K₃In₄Bi₄ [Immm, no. 71] | r2SCAN+rVV10 | elongation of the equilibrium shape: 1.04 | flatness of the equilibrium shape: 1.09 | share of the equilibrium shape on its main form of face: 42 % | mean surface energy of the equilibrium shape: 0.368 J/m² | formation energy of a 5 nm particle: -0.211 eV per atom | sphericity of the equilibrium shape: 0.95
Pd12Cu6Ga [R-3] | r²SCAN | net moment: 0.0 μB/atom
Hf₄PdC₃ [R-3m, no. 166] | r²SCAN | density: 12.59 g/cm³ | energy above competing phases: 57 meV/atom | cohesive energy: 7.50 eV/atom | states at Fermi level: 0.37 per eV per atom
TiNb3C3 [Pm-3m] | r²SCAN | shear modulus: 92 GPa | Young's modulus: 248 GPa
(100) BaMg₉Ag₂ surface [I4₁/amd, no. 141] | r²SCAN | surface energy: 0.8 J/m2
orthorhombic antiperovskite Ca₃GeO [Pnma, no. 62] | HSE06 | volume: 21 Å³/atom; vs experiment: volume 21.12 Å³/atom (diffraction)
Sr₄Sn₁₁WO₁₆ [P1, no. 1] | r²SCAN | net moment: 0.0 μB/atom
nickeline (NiAs) [P63/mmc], (10-12) surface, no spin | GGA-PBEsol | surface energy: 1.1 J/m2